At the CHGNet 0.3.0+D3(BJ) (machine-learned potential) level, anatase (titanium dioxide) (+3% biaxial strain in the (001) plane) shows a V/N of 11.7 Å3/atom. Experimentally, unstrained TiO2 (I41/amd) has a volume of 12.01 Å³/atom (diffraction).

At the DFT (PBE) level, Al2CdMgSc2O8 (Pm) shows an effective mass of electrons of 0.46 m0.

According to DFT (PBE), Sr2ZnMoO6 (Fm-3m) (at 2.5 GPa) has an a of 7.971 Å, a density ρ of 5.674 g/cm3, a mean nearest-neighbour distance of 2.112 Å, a min. Mo–1NN distance of 1.917 Å, a distance from molybdenum to the furthest atom in its first coordination sphere of 1.917 Å and a ΔV/V of -1.767 %.

At the DFT (r2SCAN) level, SrGeCO (P3m1) shows a V/N of 19.1 Å3/atom.

According to PET-MAD-S 1.6 (machine-learned potential), delta-titanium hydride (Fm-3m) (+2.4% uniaxial strain along [111]) has a lowest ω_opt(Γ) (< 0 if imaginary) of 1076 cm-1.

According to HSE06@PBE, Sr2BaP2O8 (R-3m) (+1.5% biaxial strain in the (0001) plane) has a calculated E_g^dir of 7.082 eV.

According to RPBE, rock-salt HfN (Fm-3m) (-2% uniaxial strain along [001]) has a V/N of 11.8 Å3/atom. In experiments on unstrained HfN (Fm-3m), the volume is 11.53 Å³/atom (diffraction).

At the PET-MAD-S 1.6 (machine-learned potential) level, Ti4PdPt3Ge4 (P-43m) shows a lowest ω_opt(Γ) (< 0 if imaginary) of 102.8 cm-1.

According to HSE06@PBE, AlGa2Sb3 (I-4m2) has a calculated E_g^dir of 0.722 eV.

At the DFT (r2SCAN) level, hexagonal zinc selenide (at 2 GPa) shows a harmonic mean of the directional hole effective masses of 0.347 m0. In the lab, ZnSe (zincblende, F-43m) at ambient pressure shows a hole mass of 0.6 m_e.

At the DFT (LDA) level, CrO3 (Ama2) (-0.75% uniaxial strain along [001]) shows a V/N of 13.1 Å3/atom. As measured, unstrained CrO3 (Ama2) has a volume of 14.71 Å³/atom (diffraction).

According to DFT (r2SCAN), TlSe-type GaInSe2 (-1.5% biaxial strain in the (100) plane) has a unit cell dimension c of 6.236 Å, a density ρ of 5.552 g/cm3, a mean nearest-neighbour distance of 2.599 Å, a min. Se–1NN distance of 2.426 Å, a distance from selenium to the furthest atom in its first coordination sphere of 2.426 Å and an out-of-plane strain ε_⊥ for the (100) orientation of 1.201 %. Experiment gives unstrained GaInSe2 (I4/mcm) a = 8.051, c = 6.317 Å (X-ray diffraction).

According to DFT (PBEsol), NbTa7C8 (C2/m) (+2% biaxial strain in the (001) plane) has a mean density of states in a window of roughly ±0.4 eV centred on E_F of 0.331 states/eV per atom.

According to PBE+rVV10L, B2NAs (P-6m2) has a calculated bandgap of 0.00 eV.

According to DFT (PBE), VTi3B4 (Pm) has a min. V–1NN distance of 2.283 Å and a distance from vanadium to the furthest atom in its first coordination sphere of 2.298 Å.

At the GFN1-xTB (tight binding) level, AlIn2P3 (P3m1) shows a V/N of 24.6 Å3/atom.

At the DFT (PBE) level, TiTaC2 (R-3m) shows a V/N of 10.8 Å3/atom.

At the DFT (PBEsol) level, YSc2N3 (P-3m1) shows a V/N of 12.2 Å3/atom.

According to CHGNet 0.3.0 (machine-learned potential), NiMn2O3 (P-3m1) has a V/N of 10.7 Å3/atom.

At the GW (G0W0@PBE) level, SiGe (P-6m2) (-1.5% biaxial strain in the (10-10) plane) shows a calculated E_g^dir of 0.824 eV.

According to DFT (PBEsol), Sc2YAlO6 (P-6m2) has an effective mass of electrons of 0.62 m0.

At the GFN1-xTB (tight binding) level, Ga3ScN4 (P-6m2) (at 6 GPa) (remark: doubtful: it relaxed to a cell whose proportions differ from the given one's by over 8%) shows a V/N of 11.1 Å3/atom.

According to GFN1-xTB (tight binding), GeSi3C4 (P3m1) has a harmonic mean of the directional hole effective masses of 1.093 m0.

According to DFT (r2SCAN), chalcopyrite CdSiAs2 (I-42d) has a density ρ of 5.029 g/cm3, a mean nearest-neighbour distance of 2.437 Å, an a of 5.920 Å, a unit cell dimension c of 10.94 Å and an average nearest-neighbor distance at the 4-coordinate Cd site of 2.650 Å. Experimentally, CdSiAs2 (I-42d) has a density of 5.12 g/cm³ (chalcopyrite, 298 K, X-ray) and a = 5.884, c = 10.882 Å (chalcopyrite, 298 K).